## ordered Hf0.5Ti1.5P [I4mm, no. 107]
r²SCAN results
wavenumber of the lowest-lying optical phonon at the Brillouin zone centre (negative if imaginary): 131.4 cm^-1

## ordered Ge0.5Si0.5C [R3m, no. 160], at p = 20 GPa
r²SCAN results
wavenumber of the lowest-lying optical phonon at the Brillouin zone centre (negative if imaginary): 163.2 cm^-1

## Sr2ScAlO6 [Fm-3m, no. 225]
GGA-PBEsol results
wavenumber of the lowest-lying optical phonon at the Brillouin zone centre (negative if imaginary): 98.95 cm^-1
λe-ph: 0.312
electronic MFP λe (T = 300 K): 4.276 nm

## ordered Mg0.25Cd0.25Zn0.5S [P-42m, no. 111], (001) biaxial strain, ε = -1%
DFT-LDA results
wavenumber of the lowest-lying optical phonon at the Brillouin zone centre (negative if imaginary): 63.05 cm^-1

## Cu2ZnSnS4 [P-42c, no. 112]
GGA-PBEsol results
wavenumber of the lowest-lying optical phonon at the Brillouin zone centre (negative if imaginary): 64.96 cm^-1
average lattice thermal conductivity at 300 K: 12.09 W/m-K
κL perpendicular to c at 300 K: 12.16 W/m-K
κph ∥ c at 300 K: 11.96 W/m-K
average lattice thermal conductivity of the isotopically pure crystal at 300 K: 12.32 W/m-K
experiment: Cu2ZnSnS4 (I-4): thermal conductivity 4.72 W/(m K) (300 K), thermal conductivity 5.1 W/(m K) (single crystal, 295 K, 3-omega method)

## BiGaSeO6 [P312, no. 149]
GGA-PBEsol results
wavenumber of the lowest-lying optical phonon at the Brillouin zone centre (negative if imaginary): 97.78 cm^-1
one-third of the trace of the high-frequency dielectric tensor: 5.641
mean long-wavelength refractive index: 2.375
signed birefringence (nε − nω): 0.042

## Zr6ScGa2C3 [C2/m, no. 12]
GGA-PBEsol results
wavenumber of the lowest-lying optical phonon at the Brillouin zone centre (negative if imaginary): -91.57 cm^-1

## ZrCoGe2 [P4/nmm, no. 129]
GGA-PBEsol results
wavenumber of the lowest-lying optical phonon at the Brillouin zone centre (negative if imaginary): 100.0 cm^-1
phonon-limited basal-plane resistivity at 300 K: 18.96 uOhm cm
phonon-limited electrical resistivity ρc at 300 K: 28.13 uOhm cm
λe-ph: 0.344
electronic MFP λe (T = 300 K): 6.569 nm

## CaGaAlTe4 [P4/nbm, no. 125]
GGA-PBEsol results
wavenumber of the lowest-lying optical phonon at the Brillouin zone centre (negative if imaginary): 52.32 cm^-1

## LiInSeS [I212121, no. 24]
r²SCAN results
wavenumber of the lowest-lying optical phonon at the Brillouin zone centre (negative if imaginary): 76.66 cm^-1

## Al2BiSbTe4 [P2/m], at 3 GPa
HSE results
wavenumber of the lowest-lying optical phonon at the Brillouin zone centre (negative if imaginary): -39.64 cm^-1

## Cd3MoN4 [Pmn21, no. 31]
PET-OMat-S (machine-learned potential) results
wavenumber of the lowest-lying optical phonon at the Brillouin zone centre (negative if imaginary): 63.44 cm^-1

## PdAuZn [Cm, no. 8]
PET-OMat-S (machine-learned potential) results
wavenumber of the lowest-lying optical phonon at the Brillouin zone centre (negative if imaginary): 61.47 cm^-1

## Mn6ZnGaSn4 [P6/mmm, no. 191]
GGA-PBEsol results
wavenumber of the lowest-lying optical phonon at the Brillouin zone centre (negative if imaginary): 66.00 cm^-1

## Rb2CdF6 [Fm-3m, no. 225]
HSE results
wavenumber of the lowest-lying optical phonon at the Brillouin zone centre (negative if imaginary): -273.9 cm^-1

## ordered Cd0.4Hg0.6S0.6Se0.4 [Imm2, no. 44], (001) biaxial strain, ε = +1.2%
PET-OMat-S (machine-learned potential) results
wavenumber of the lowest-lying optical phonon at the Brillouin zone centre (negative if imaginary): 23.12 cm^-1

## CuAlC4N4 [P-43m, no. 215]
GGA-PBEsol results
wavenumber of the lowest-lying optical phonon at the Brillouin zone centre (negative if imaginary): 71.66 cm^-1
one-third of the trace of the high-frequency dielectric tensor: 2.880
mean long-wavelength refractive index: 1.697
signed birefringence (nε − nω): 0.000

## MgCdPbZnSe4 [I-4, no. 82], uniaxial strain ∥ [110]: -1%
GGA-PBEsol results
wavenumber of the lowest-lying optical phonon at the Brillouin zone centre (negative if imaginary): 37.50 cm^-1
one-third of the trace of the high-frequency dielectric tensor: 7.197
mean long-wavelength refractive index: 2.683

## ordered ZnS0.25Se0.5Te0.25 [R3m, no. 160]
r²SCAN results
wavenumber of the lowest-lying optical phonon at the Brillouin zone centre (negative if imaginary): 40.19 cm^-1

## BaSi2 [P4332], +2% biaxial strain in the (111) plane
MACE-MPA-0 (machine-learned potential) results
wavenumber of the lowest-lying optical phonon at the Brillouin zone centre (negative if imaginary): 62.17 cm^-1

## Au7Pt [Fm-3m]
PET-OMAD-S (machine-learned potential) results
wavenumber of the lowest-lying optical phonon at the Brillouin zone centre (negative if imaginary): 64.04 cm^-1

## In2GaAl2P5 [I-4m2]
MACE-MPA-0 (machine-learned potential) results
wavenumber of the lowest-lying optical phonon at the Brillouin zone centre (negative if imaginary): 60.10 cm^-1

## Pt4GaGe [P4/mmm, no. 123]
GGA-PBEsol results
wavenumber of the lowest-lying optical phonon at the Brillouin zone centre (negative if imaginary): 90.01 cm^-1
phonon-limited basal-plane resistivity at 300 K: 3.465 uOhm cm
phonon-limited electrical resistivity ρc at 300 K: 3.451 uOhm cm
λe-ph: 0.102
electronic MFP λe (T = 300 K): 53.79 nm

## CaTiSb2 [R3m, no. 160]
HSE results
wavenumber of the lowest-lying optical phonon at the Brillouin zone centre (negative if imaginary): 113.0 cm^-1